Within BLYP, α-FeP4 is found to have a formation energy per atom of -0.26 eV atom⁻¹.

orthorhombic LuFeO3 (Pnma) was studied in DFT (PBE) (remark: in its own antiferromagnetic order), where its net spin moment equals 0.00 μ_B/atom. As measured, LuFeO3 (Pnma) has a saturation moment per atom of 0.0108 μB (orthoferrite, in a saturating field, weak ferromagnetic moment of canted antiferromagnet).

defect stannite HgIn2Te4 was studied in RPBE, where its unit cell dimension a equals 6.438 Å and its c lattice constant equals 13.340 Å. Experimentally, it has a = 6.186, c = 12.37 Å (defect stannite).

Within HSEsol, cubic perovskite BaTiO3 is found to have an average volume per atom of 12.3 Å3/atom. Measurements on it find a volume of 13.61 Å³/atom (diffraction).

Within r²SCANh, zinc blende ZnSe is found to have an average volume per atom of 22.7 Å3/atom. Experimentally, it has a volume of 22.76 Å³/atom (diffraction).

Within HSE06+D3, alpha-NiS (remark: D3 may have made this false) is found to have a calculated smallest valence-to-conduction band separation at the same k-point of 2.50 eV.

Within MS2, tetragonal CsPb2Br5 is found to have a formation energy per atom of -1.18 eV atom⁻¹.

Within DD-RSH-CAM with spin-orbit coupling, rock salt BaS (on the r2SCAN+rVV10 structure) is found to have a calculated band gap Eg of 3.84 eV. Experimentally, it has a band gap of 4.0 eV.

SbSeI (Pnma) was studied in r²SCAN0 (remark: the highest polar mode's), where its TO phonon wavenumber at the Brillouin zone centre equals 237 cm⁻¹.

211 MAX phase Cr2AlC was studied in optB86b-vdW, where its unit cell dimension a equals 2.834 Å and its c lattice constant equals 12.652 Å. Experimentally, it has a = 2.86, c = 12.82 Å (H phase).

Re4Si7 (No. 8) was studied in HSE06+D3, where its formation energy per atom equals -0.65 eV atom⁻¹.

Within PBE0, CuInTe2 (I-42d) is found to have a stiffness matrix element C33 of 65.7 GPa, a stiffness matrix element C44 of 29.7 GPa and a stiffness matrix element C66 of 29.8 GPa.

cubic perovskite KMnF3 was studied in r²SCAN+D4, where its formation energy per atom equals -3.01 eV atom⁻¹.

baddeleyite (ZrO2) was studied in r²SCAN+rVV10, where its formation energy per atom equals -3.80 eV atom⁻¹. When it is measured, the formation enthalpy is -263.1 kcal/mol (monoclinic, 298 K).

Within revPBE+D3, BaEu2ZnO5 (No. 62) is found to have a net spin moment of 1.33 μ_B/atom.

alpha-Mg3Bi2 (P-3m1) was studied in r²SCAN0, where its calculated band gap Eg equals 1.07 eV. In experiments on Mg3Bi2 (amorphous), the band gap is 0.15 eV (film).

Within HSEsol, matlockite-type SrClF (P4/nmm) is found to have a calculated band gap Eg of 7.17 eV.

Within rVV10, Cu3N (Pm-3m) is found to have a formation energy per atom of 0.29 eV atom⁻¹. Measurements on Cu3N (Pm-3m) find a formation enthalpy of 75 kJ/mol (298 K).

Ba2SmInTe5 (No. 36) was studied in rVV10 (remark: 4f levels left out), where its calculated band gap Eg equals 0.49 eV.

Within GLLB-SC, NbI5 (P-1) (on the r2SCAN+rVV10 structure) is found to have a calculated band gap Eg of 1.28 eV. When NbI5 (phase not stated) is measured, the band gap is 1.0 eV.

Er-211 (BaEr2CuO5) was studied in HSE06 hybrid DFT, where its unit cell dimension a equals 12.050 Å, its unit-cell parameter b equals 5.610 Å and its c lattice constant equals 7.092 Å. Measurements on it find a = 12.12, b = 5.613, c = 7.093 Å (diffraction, on the paper's own axes).

sphalerite (ZnS) was studied in revPBE+D3, where its calculated band gap Eg equals 2.36 eV. Experiment gives it a band gap of 3.66 eV (zincblende, 300 K).

Within LAK, B1 CaSe is found to have a compression modulus of 53 GPa. Measurements on CaSe (Fm-3m) find a bulk modulus of 52 GPa (298 K, isothermal).

ZrSiS (No. 129) was studied in PBE+D3, where its formation energy per atom equals -1.36 eV atom⁻¹.

Cs2Sb (Pnma) was studied in SCAN, where its average volume per atom equals 49.1 Å3/atom. As measured, it has a volume of 46.27 Å³/atom (diffraction).

NaCl-type BaSe was studied in BEEF-vdW, where its stiffness matrix element C33 equals 77.2 GPa, its stiffness matrix element C44 equals 15.5 GPa and its stiffness matrix element C66 equals 15.5 GPa.

EuB6 (No. 221) was studied in RPBE, where its compression modulus equals 145 GPa. When it is measured, the bulk modulus is 141 GPa.

PbBrF (No. 129) was studied in r²SCAN+rVV10, corrected for spin-orbit coupling, where its calculated band gap Eg equals 2.60 eV.

Within HSE06 hybrid DFT, CrB-type YSi (Cmcm) is found to have an average volume per atom of 21.5 Å3/atom.

Within r²SCAN0, B1 LuN is found to have a formation energy per atom of -2.08 eV atom⁻¹. Measurements on it find a formation enthalpy of -339 kJ/mol (rock salt).

Within DFT (PBE), EuIrGe3 (No. 107) is found to have a m_spin(Eu) of 6.70 μB.

Within mBJ, rock-salt RbBr (Fm-3m) (on the r2SCAN+rVV10 structure) is found to have a calculated smallest valence-to-conduction band separation at the same k-point of 7.35 eV. When it is measured, the band gap is 7.7 eV (single crystal).